formula; space group; theory; result; experiment
CuMgInTe3; Cm; r²SCAN+rVV10, without spin-orbit coupling, averaged at 300 K, over all directions; avg. mh* 0.56 m_0; -
chalcopyrite CuBSe2; -; r²SCAN, averaged at 300 K, over all directions; avg. mh* 0.57 m_0; -
CaB2C6; Fmm2; r²SCAN, averaged at 300 K, over all directions; avg. mh* 0.26 m_0; -
BaSbO2Cl; Cmcm; r²SCAN+rVV10, averaged at 300 K; avg. mh* 3.12 m_0; -
Mg2ZnO3; P-3m1; r²SCAN, averaged at 300 K, over all directions; avg. mh* 2.70 m_0; -
BeGeP2; I-42d; a calculation of effective masses (r²SCAN on HSE06's structure, without spin-orbit coupling); "avg. mh* 0.37 m_0; lowest hole effective mass in any crystal direction 0.36 m_0; mh* along the heaviest direction 0.39 m_0; DOS effective mass md* for holes 1.02 m_0; energy separation to the next band at the valence band maximum 0.00 eV; minimum VB1–VB2 splitting over states near the VBM 0.00 eV"; -
Cu3SnP7; P21/m; r²SCAN, without spin-orbit coupling, averaged at 300 K, over all directions; avg. mh* 0.57 m_0; -
chalcopyrite CuAlTe2; -; r²SCAN+rVV10, averaged at 300 K; avg. mh* 0.56 m_0; -
ZnBeSi2N4; I-4; r²SCAN, averaged at 300 K, over all directions; avg. mh* 2.23 m_0; -
Mg7SiN6; Ibam; r²SCAN, without spin-orbit coupling, averaged at 300 K, over all directions; avg. mh* 1.32 m_0; -
Na2MoO4; Fd-3m; r²SCAN+rVV10, averaged at 300 K; avg. mh* 7.88 m_0; -
Sc4O4Se3; Amm2; r²SCAN+rVV10, without spin-orbit coupling, averaged at 300 K, over all directions; avg. mh* 0.49 m_0; -
Sr3Sc2O6; I4/mmm; r²SCAN+rVV10, averaged at 300 K; avg. mh* 1.33 m_0; -
Ba2Lu2O5; Pbam; r²SCAN, averaged at 300 K, over all directions; avg. mh* 6.39 m_0; -
CsNbN2; Fd-3m; r²SCAN, averaged at 300 K, over all directions; avg. mh* 0.57 m_0; -
Sr2HgS3; Fdd2; r²SCAN, averaged at 300 K, over all directions; avg. mh* 1.10 m_0; -
Ca3Al2O6; I4/mmm; r²SCAN, averaged at 300 K, over all directions; avg. mh* 1.07 m_0; -
Ca2Al2O5; Ima2; r²SCAN+rVV10, averaged at 300 K; avg. mh* 1.35 m_0; -
Mg4ZnO5; C2/m; r²SCAN, averaged at 300 K, over all directions; avg. mh* 1.80 m_0; -
Hg(SCN)2; C2/m; r²SCAN, averaged at 300 K, over all directions; avg. mh* 1.44 m_0; -
AgCd2AlSe4; I-42m; r²SCAN+rVV10, averaged at 300 K; avg. mh* 1.34 m_0; -
CaYAlO4; I4mm; r²SCAN+rVV10, averaged at 300 K; avg. mh* 1.20 m_0; -
ilmenite-type MgGeO3; -; r²SCAN, averaged at 300 K, over all directions; avg. mh* 3.52 m_0; -
NaBi5Ta4O18; Cm; r²SCAN+rVV10, without spin-orbit coupling, averaged at 300 K, over all directions; avg. mh* 3.64 m_0; -
CuCd2GaTe4; I-42m; r²SCAN+rVV10, without spin-orbit coupling, averaged at 300 K, over all directions; avg. mh* 0.64 m_0; -
TiS3; P21/m; r²SCAN, averaged at 300 K, over all directions; avg. mh* 0.82 m_0; hole mass = 0.37 m_e (along a, nano-ARPES)
PrCuS2; P21/c; r²SCAN+rVV10, without spin-orbit coupling, averaged at 300 K, over all directions; avg. mh* 0.69 m_0; -
monoclinic NaSbS2; C2/c; r²SCAN, averaged at 300 K, over all directions; avg. mh* 0.40 m_0; -
NbCoSn; F-43m; r²SCAN+rVV10, averaged at 300 K; avg. mh* 1.19 m_0; -
Zn4Te3S; Pmm2; r²SCAN+rVV10, without spin-orbit coupling, averaged at 300 K, over all directions; avg. mh* 0.39 m_0; -
MgTeO4; P2/c; r²SCAN, averaged at 300 K, over all directions; avg. mh* 4.35 m_0; -
half-Heusler TiPtSn; -; r²SCAN, averaged at 300 K, over all directions; avg. mh* 1.23 m_0; -